[DFT-PBEsol] PbBaF₆ (space group R-3m): B0 = 52 GPa
[revPBE] FeCl₂ (space group C2/m), lattice fixed to that of MnCl₂: net magnetic moment μ = 0.00 μ_B/atom; vs expt.: unstrained FeCl2 (R-3m): saturation moment per atom 1.467 μB (single crystal, in a saturating field, 4.2 K, saturation magnetisation above the metamagnetic transition)
[DFT-PBEsol] Ag2CuSn (space group P21/m), -0.75% biaxial strain in the (010) plane: mean atomic volume = 16.7 Å3/atom
[DFT-r2SCAN] K2CuF4 (space group P21/c) (remark: doubtful): unit-cell parameter a = 3.585 angstrom, β (conventional cell) = 91.21 deg
[DFT-PBEsol] HgMg₃STe₃ (space group Pmm2): reciprocal of the direction-averaged inverse hole effective mass = 0.311 m0, G_VRH = 12.70 GPa, polycrystalline Young's modulus (Hill) = 34.49 GPa
[HSE06@PBE] Cd4SSeTe2 (space group Pm), at 0.5 GPa: calculated energy band gap = 1.03 eV
[GLLB-SC] 3C-SiC, +2.4% [001] uniaxial strain: effective mass of electrons = 0.31 m0; vs expt.: unstrained SiC (zincblende, F-43m): electron mass 0.31 m_e
[DFT-PBEsol] Ta₂AgSb₃ (space group P-4m2): B0 = 136 GPa
[MACE-MPA-0 (machine-learned potential)] GeBi₂Te₄, 2D sheet (remark: without LO-TO splitting): top zone-centre optical mode = 189 cm⁻¹
[DFT-PBE] Nb₂Zr₃C₅ (space group I4/mmm), lattice fixed to that of Ta₃Nb₂C₅: nearest-neighbor distance averaged over all atoms = 2.214 angstrom, average of the 6 shortest interatomic distances from the Zr site = 2.247 angstrom
[DFT-PBE] AgCsF₃ (space group I4/mcm): mean atomic volume = 19.0 Å3/atom; vs expt.: volume 17.94 Å³/atom (diffraction)
[DFT-PBEsol] ZrHfO₄ (space group P2₁/c): min. optical phonon freq. at Γ (imag. as negative) = 87.44 cm⁻¹, mean electronic dielectric constant ε∞ = 4.939, polarization-averaged long-wavelength refractive index = 2.222